RbBiF4 (space group R-3m) was studied in DFT (r2SCAN), where its formation energy from the elements equals -2.74 eV per atom.

Sc₂Rh₆C (space group Fm-3m, #225) was studied in DFT (r2SCAN), where its formation energy from the elements equals -0.69 eV per atom.

Within DFT (r2SCAN), layered perovskite Li₂SrTa₂O₇ (space group I4/mmm, #139) is found to have an electron Fröhlich coupling constant α of 2.34, a large electron polaron binding energy of 186.6 meV, an electronic dielectric constant used for the polaron calculation of 4.24, a static dielectric constant used in the polaron calculation of 52.5 and a mean longitudinal optical phonon energy ħω_LO of 78 meV.

Within DFT (r2SCAN), AgC₄N₃ (space group Cmcm, #63) is found to have a total magnetic moment per atom of 0.00 Bohr magnetons per atom.

Within HSE06+D3, NiHfS₂Br₂ (space group R-3m, #166) is found to have a computed minimum direct band gap of 2.65 eV and a ρ_calc of 5.72 g cm⁻³.

HgF₂·H₂O (space group Cm, #8) was studied in r2SCAN+rVV10, where its formation energy from the elements equals -1.31 eV per atom.

Within DFT (r2SCAN), HgGaF4 (space group P21/c) is found to have a total magnetic moment per atom of 0.00 Bohr magnetons per atom.

Within DFT-PBEsol, elpasolite Cs₂LiCeCl₆ is found to have an energy to promote an f electron to empty band states (Hubbard-I limit) of 3.7 eV.

Within r2SCAN's bands fitted to HSE06's (with spin-orbit coupling), Pb₃Te₂Br₂ (space group C2/m, #12) is found to have a band gap Eg used in the calculation (HSE06 including spin–orbit interaction, overlap counted as negative) of 0.82 eV.

LiAlB₂ (space group R-3m, #166) was studied in DFT (r2SCAN), where its formation energy from the elements equals -0.15 eV per atom.

Within r2SCAN+D4, IrOF₄ (space group I4/m, #87) is found to have an atomic volume of 12.8 Å³/atom.

Zr₂CBi₂ (space group R-3m, #166) was studied in r2SCAN+rVV10, where its hyperbolic bandwidth equals 0.28 eV, its metric chroma (C*) equals 4, its color coordinate L* equals 79, its CIE a* equals -4, its b* equals 2 and its plasma energy (minimum over polarisation directions) equals 0.79 eV.

Within DFT (r2SCAN), orthorhombic CaGe₂O₅ is found to have an atomic volume of 10.8 Å³/atom. Experiment gives CaGe2O5 (P1) a volume of 11.28 Å³/atom (diffraction).

CsGaO₂ (space group Cm, #8) was studied in DFT (r2SCAN), where its total magnetic moment per atom equals 0.00 Bohr magnetons per atom.

Within DFT (r2SCAN), BiPaO₄ (space group I4₁/amd, #141) is found to have an electronic dielectric constant of 6.40, a wavenumber of the softest optical phonon of 74 1/cm and a highest zone-centre vibrational frequency including the LO shift of 633 1/cm.

Within PET-MAD, 2H-CuInO₂ (space group P6₃/mmc, #194) is found to have a thermal pressure coefficient at 300 K from a machine-learning potential of 1.47 MPa/K.